Computed values

LiCuAl2O4 (space group I-4, #82) by r2SCAN => heat of formation -2.53 eV atom⁻¹
Cr5SiB2 (space group I4/mcm, #140), spin polarisation off by r2SCAN => heat of formation -0.24 eV atom⁻¹
V6CrGa (space group I4/mmm) by r2SCAN => rigidity modulus 74 GPa, Young's modulus E 198 GPa
YPd (space group Cmcm) by r²SCAN+rVV10 => rigidity modulus 29 GPa, Young's modulus E 80 GPa
HfMnNi6 (space group Fm-3m, #225), elements: metals by r2SCAN => minimum swap energy ΔE_swap over pairs of unlike atoms -0.56 eV
AuSbSO2F6 (space group P2_1/c, #14) by G0W0 with the Bethe-Salpeter equation (from r²SCAN) => calculated G0W0+BSE optical gap 2.72 eV, G0W0-BSE energy of the first direct exciton 2.73 eV, calculated exciton binding energy included in the optical gap 1.96 eV
chalcopyrite CuInS2 (space group I-42d) by r2SCAN => calculated energy gap 0.36 eV [observed: band gap 1.5 eV (optical absorption and thermoreflectance)]
Ag3P2O7 (space group Imma, #74), (110)-oriented surface by r2SCAN => surface energy γ 0.51 J m-2
BeSiAsP (space group Cc), Cu on Si's site by r²SCAN, against HSE06's band edges => acceptor level above the VBM 0.58 eV
lithium titanosilicate (space group P4/nmm, #129) by r²SCAN+rVV10 => D_calc 3.14 g/cc, energy above the lowest-energy combination of other phases -15 meV atom⁻¹, cohesive energy 6.01 eV atom⁻¹
lithium aluminum ditelluride (space group Pna2_1, #33) by HSE06 => calculated energy gap 3.15 eV
Ag16BiAl15Te8Se24 (space group P1) by HSEsol => cell volume per atom 25.6 Å³/atom
Cd2Sn2BiP3 (space group C2, #5) by r²SCAN+rVV10 => calculated energy gap 0.26 eV
BeGeAs2 (space group I-42d, #122) by DD-r²SCANH with spin-orbit coupling => Eg^dir − Eg (DD-r2SCANH) 0.45 eV
B2 PdAl by r2SCAN => bulk modulus B 172 GPa
Cd28Zn7O32(CO3) (space group R3, #146), spin polarisation off by r2SCAN => cell volume per atom 15.4 Å³/atom